Calculated properties

- Cu1 F3 P3 Ta2 (Cm, monoclinic): DFT (LDA) enthalpy of formation -1.2 eV atom⁻¹
- Pb3 S1 Sn3 Te5 (Pmmm, orthorhombic): SCAN (remark: doubtful: it includes the strain energy of another functional's geometry) enthalpy of formation -0.3 eV atom⁻¹
- gallium bismuthide (Pm3̄m, cubic): r2SCAN+SOC enthalpy of formation 0.3 eV atom⁻¹
- Heusler Ni₂MnSn: MACE-MPA-0 (machine-learned potential) enthalpy of formation -0.2 eV atom⁻¹; vs lab value: formation enthalpy = -119 kJ/mol (give or take 0.03, by high-temperature direct reaction calorimetry)
- Ga1 In1 Se2 (I4cm, tetragonal): DFT (LDA) (remark: doubtful: it includes the strain energy of another functional's geometry) enthalpy of formation -0.5 eV atom⁻¹
- Fe2 Mn1 Ni2 Pt3 (Pmmm, orthorhombic): optB88-vdW (remark: doubtful: it includes the strain energy of another functional's geometry) enthalpy of formation -0.1 eV atom⁻¹
- Be1 Pb2 Sn2 Te5 (P4mm, tetragonal): DFT-PBEsol enthalpy of formation 0.0 eV atom⁻¹
- As3 B3 Ga1 Sb1 (Ima2, orthorhombic): DFT-PBE (remark: doubtful: it includes the strain energy of another functional's geometry) enthalpy of formation 0.2 eV atom⁻¹